At the PBE+U level, BaScMn$_{4}$O$_{7}$ (#5) shows a lattice constant a of 8.864 angstrom, a cell parameter along the b axis of 9.198 angstrom, a c-axis length of 6.268 angstrom and a ∠(a, c) of the conventional cell of 134.8 degrees.

At the PBE level, HfZr$_{4}$Ti$_{3}$Si$_{8}$ (#6) (biaxially strained by +1.5% in the (001) plane) shows a lattice constant a of 6.935 angstrom, a cell parameter along the b axis of 3.797 angstrom, a c-axis length of 10.34 angstrom, a volumetric mass density of 5.560 g/cm3, an average nearest-neighbor distance of 2.574 angstrom and a shortest Ti nearest-neighbour distance of 2.595 angstrom.

According to r2SCAN, GeCSi6 (R3) (-2% biaxial strain in the (0001) plane) has a lattice constant a of 8.739 angstrom, a c-axis length of 5.692 angstrom, a volumetric mass density of 3.350 g/cm3, an average nearest-neighbor distance of 2.112 angstrom, a shortest C nearest-neighbour distance of 1.984 angstrom and a maximum distance from C to its first-shell neighbors of 2.087 angstrom.

At the PBEsol level, HfZrSi$_{2}$O$_{8}$ (#119) (P = 15 GPa) shows a lattice constant a of 6.442 angstrom, a c-axis length of 5.876 angstrom, a volumetric mass density of 6.182 g/cm3, an average nearest-neighbor distance of 1.680 angstrom, a shortest Hf nearest-neighbour distance of 2.055 angstrom and a maximum distance from Hf to its first-shell neighbors of 2.220 angstrom.

According to r2SCAN, Ag2CuIn (P3m1) (at 2.5 GPa) has a lattice constant a of 2.951 angstrom, a c-axis length of 8.995 angstrom, a volumetric mass density of 9.645 g/cm3, an average nearest-neighbor distance of 2.746 angstrom and a mean bond length between the In site and its 12 nearest neighbours of 2.908 angstrom.

At the PBE level, europous carbonate (#160) shows a lattice constant a of 5.147 angstrom, a c-axis length of 8.641 angstrom, a volumetric mass density of 5.327 g/cm3, an average nearest-neighbor distance of 1.551 angstrom, a shortest C nearest-neighbour distance of 1.299 angstrom and a maximum distance from C to its first-shell neighbors of 1.299 angstrom.

According to PBE, Ni$_{4}$GeSi$_{3}$ (#146) (biaxially strained by -2% in the (0001) plane) has a lattice constant a of 6.305 angstrom, a c-axis length of 8.204 angstrom, a volumetric mass density of 6.908 g/cm3, an average nearest-neighbor distance of 2.364 angstrom, a shortest Ge nearest-neighbour distance of 2.463 angstrom and a maximum distance from Ge to its first-shell neighbors of 2.507 angstrom.

At the PBE level, Mn2Zn3Ga2 (Pnma) shows a lattice constant a of 7.888 angstrom, a cell parameter along the b axis of 4.315 angstrom and a c-axis length of 12.26 angstrom.

At the PBE+D3(BJ) level, Nb$_{2}$WMoS$_{8}$ (#8) (-3% uniaxial strain parallel to [001]) shows a lattice constant a of 24.47 angstrom, a cell parameter along the b axis of 3.256 angstrom, a c-axis length of 5.434 angstrom, a volumetric mass density of 5.678 g/cm3, an average nearest-neighbor distance of 2.407 angstrom and a shortest S nearest-neighbour distance of 2.388 angstrom.

According to PBEsol, Co3Au3Sn2 (Amm2) (-2% uniaxial strain along [100]) has a lattice constant a of 3.997 angstrom, a cell parameter along the b axis of 5.659 angstrom, a c-axis length of 11.48 angstrom, a volumetric mass density of 12.85 g/cm3, an average nearest-neighbor distance of 2.574 angstrom and a shortest Sn nearest-neighbour distance of 2.613 angstrom.

According to PBEsol, Pd2NiPtGe4 (Pm) (+1.5% biaxial strain in the (100) plane) has a lattice constant a of 5.530 angstrom, a cell parameter along the b axis of 3.632 angstrom, a c-axis length of 6.170 angstrom, a volumetric mass density of 10.14 g/cm3, an average nearest-neighbor distance of 2.443 angstrom and a shortest Ni nearest-neighbour distance of 2.406 angstrom.

At the PBE level, CoPtPdNi (#65) (+1.5% uniaxial strain parallel to [001]) shows a lattice constant a of 7.443 angstrom, a cell parameter along the b axis of 10.67 angstrom, a c-axis length of 2.724 angstrom, a volumetric mass density of 12.88 g/cm3, an average nearest-neighbor distance of 2.566 angstrom and a shortest Pd nearest-neighbour distance of 2.573 angstrom.

According to PBEsol, W$_{2}$MoO$_{9}$ (#65) (-0.75% uniaxial strain parallel to [001]) has a lattice constant a of 7.411 angstrom, a cell parameter along the b axis of 12.80 angstrom, a c-axis length of 3.774 angstrom, a volumetric mass density of 5.634 g/cm3, an average nearest-neighbor distance of 1.894 angstrom and a shortest O nearest-neighbour distance of 1.887 angstrom.

At the PBEsol level, Al$_{2}$PAs (#160) (biaxially strained by -0.5% in the (0001) plane) shows a lattice constant a of 3.922 angstrom, a c-axis length of 19.37 angstrom, a volumetric mass density of 3.087 g/cm3, an average nearest-neighbor distance of 2.389 angstrom, a shortest Al nearest-neighbour distance of 2.370 angstrom and a maximum distance from Al to its first-shell neighbors of 2.455 angstrom.

At the PBEsol level, GeBiSbSe$_{4}$ (#119) shows a lattice constant a of 5.708 angstrom, a c-axis length of 11.17 angstrom, a volumetric mass density of 6.566 g/cm3 and an average nearest-neighbor distance of 2.808 angstrom.

According to PBE, Co3Ni4Cu (P2/m) has a lattice constant a of 4.312 angstrom, a cell parameter along the b axis of 4.985 angstrom, a c-axis length of 4.346 angstrom, a volumetric mass density of 8.959 g/cm3, an average nearest-neighbor distance of 2.480 angstrom and a ∠(a, c) of the conventional cell of 109.5 degrees.

According to PBE, ZnNi$_{2}$O$_{4}$ (#227) (biaxially strained by +2.4% in the (111) plane) has a lattice constant a of 8.359 angstrom, a volumetric mass density of 5.620 g/cm3, an average nearest-neighbor distance of 1.971 angstrom, a shortest O nearest-neighbour distance of 1.964 angstrom, a maximum distance from O to its first-shell neighbors of 2.022 angstrom and a lattice strain perpendicular to the (111) planes of -2.050 %.

According to PBE+D3(BJ), GeSSe (#156) (biaxially strained by -2.4% in the (0001) plane) has a lattice constant a of 3.421 angstrom, a c-axis length of 5.963 angstrom, a volumetric mass density of 5.046 g/cm3, an average nearest-neighbor distance of 2.455 angstrom, a shortest Se nearest-neighbour distance of 2.522 angstrom and a maximum distance from Se to its first-shell neighbors of 2.522 angstrom. Experiment gives unstrained GeSSe (β) a density of 3.6 g/cm³ (after shock compression).

According to r2SCAN, Sn$_{2}$PbSiGe$_{4}$ (#6) has a lattice constant a of 7.021 angstrom, a cell parameter along the b axis of 4.253 angstrom, a c-axis length of 7.367 angstrom, a volumetric mass density of 5.762 g/cm3, an average nearest-neighbor distance of 2.552 angstrom and a ∠(a, c) of the conventional cell of 90.03 degrees.

At the PBEsol level, Ba$_{2}$TaZrO$_{6}$ (#123) (P = 5 GPa) shows a lattice constant a of 4.089 angstrom, a c-axis length of 8.205 angstrom, a volumetric mass density of 7.782 g/cm3, an average nearest-neighbor distance of 2.201 angstrom, a shortest O nearest-neighbour distance of 2.002 angstrom and a maximum distance from O to its first-shell neighbors of 2.100 angstrom.

At the PBEsol level, barium ferroniobate (#123) (biaxially strained by +2% in the (001) plane) shows a lattice constant a of 4.074 angstrom, a c-axis length of 8.085 angstrom, a volumetric mass density of 6.428 g/cm3, an average nearest-neighbor distance of 2.154 angstrom, a shortest Nb nearest-neighbour distance of 1.947 angstrom and a maximum distance from Nb to its first-shell neighbors of 2.037 angstrom.

According to PBEsol, HgZnS$_{2}$ (#160) has a lattice constant a of 3.956 angstrom, a c-axis length of 19.66 angstrom, a volumetric mass density of 6.170 g/cm3, an average nearest-neighbor distance of 2.376 angstrom, a shortest Zn nearest-neighbour distance of 2.306 angstrom and a maximum distance from Zn to its first-shell neighbors of 2.384 angstrom.

According to PBEsol, LaGa$_{2}$ (#191) (biaxially strained by +1.5% in the (0001) plane) has a lattice constant a of 4.360 angstrom, a c-axis length of 4.316 angstrom, a volumetric mass density of 6.505 g/cm3, an average nearest-neighbor distance of 2.783 angstrom, a shortest La nearest-neighbour distance of 3.316 angstrom and a maximum distance from La to its first-shell neighbors of 3.316 angstrom. Measurements on unstrained LaGa2 (C32, P6/mmm) find a = 4.33, c = 4.4 Å.

At the PBE level, ZrTiO4 (Pmc21) shows a lattice constant a of 3.351 angstrom, a cell parameter along the b axis of 5.317 angstrom, a c-axis length of 7.578 angstrom, a volumetric mass density of 4.996 g/cm3 and an average nearest-neighbor distance of 2.009 angstrom. Experimentally, ZrTiO4 (orthorhombic, Pbcn) has a density of 5.15 g/cm³ (theoretical density from unit cell).

At the PBEsol level, lanthanum dititanate (#36) shows a lattice constant a of 3.895 angstrom, a cell parameter along the b axis of 25.43 angstrom, a c-axis length of 5.524 angstrom, a volumetric mass density of 5.894 g/cm3 and an average nearest-neighbor distance of 1.973 angstrom. Experimentally, La2Ti2O7 (monoclinic layered perovskite, P21) has a density of 5.78 g/cm³ (theoretical density from unit cell).

According to rev-vdW-DF2, MoSeTe (#187) has a lattice constant a of 3.423 angstrom, a c-axis length of 27.20 angstrom, a volumetric mass density of 7.279 g/cm3, an average nearest-neighbor distance of 2.627 angstrom, a shortest Te nearest-neighbour distance of 2.719 angstrom and a maximum distance from Te to its first-shell neighbors of 2.728 angstrom.

At the rev-vdW-DF2 level, GeBi3SbTe7 (P3m1) (+3% biaxial strain in the (0001) plane) shows a lattice constant a of 4.499 angstrom, a c-axis length of 23.08 angstrom, a volumetric mass density of 7.038 g/cm3, an average nearest-neighbor distance of 3.101 angstrom, a shortest Ge nearest-neighbour distance of 3.051 angstrom and a maximum distance from Ge to its first-shell neighbors of 3.065 angstrom.

According to PBEsol, Al8As7Sb (Pm) (+1% biaxial strain in the (001) plane) has a lattice constant a of 9.767 angstrom, a cell parameter along the b axis of 4.092 angstrom, a c-axis length of 9.588 angstrom, a volumetric mass density of 3.741 g/cm3, an average nearest-neighbor distance of 2.478 angstrom and a shortest Sb nearest-neighbour distance of 2.605 angstrom.

At the PBEsol level, Ti$_{2}$PdCoSi$_{4}$ (#6) (P = 3 GPa) shows a lattice constant a of 4.688 angstrom, a cell parameter along the b axis of 3.689 angstrom, a c-axis length of 6.196 angstrom, a volumetric mass density of 5.794 g/cm3, an average nearest-neighbor distance of 2.384 angstrom and a mean bond length between the Co site and its 7 nearest neighbours of 2.429 angstrom.

At the PBE level, SrMn4As6 (P-1) shows a lattice constant a of 6.214 angstrom, a cell parameter along the b axis of 6.223 angstrom and a c-axis length of 10.92 angstrom.

At the PBEsol level, CoPd (#187) (+1.2% uniaxial strain parallel to [11$\bar{2}$0]) shows a lattice constant a of 2.651 angstrom, a c-axis length of 4.176 angstrom, a volumetric mass density of 10.72 g/cm3, an average nearest-neighbor distance of 2.592 angstrom, a shortest Pd nearest-neighbour distance of 2.592 angstrom and a maximum distance from Pd to its first-shell neighbors of 2.684 angstrom.

According to rev-vdW-DF2, chromium thiobromide (#59) (P = 2 GPa) has a lattice constant a of 3.499 angstrom, a cell parameter along the b axis of 4.688 angstrom, a c-axis length of 7.553 angstrom, a volumetric mass density of 4.395 g/cm3, an average nearest-neighbor distance of 2.410 angstrom and a shortest Cr nearest-neighbour distance of 2.371 angstrom. In experiments on CrSBr (Pmmn) at ambient pressure, the density is 4.099 g/cm³ (single crystal, 294 K, X-ray density, single-crystal X-ray diffraction). In experiments on CrSBr (orthorhombic layered, Pmmn), a = 3.511, b = 4.746, c = 7.916 Å (10 K, quoted from earlier measurement, on the paper's own axes).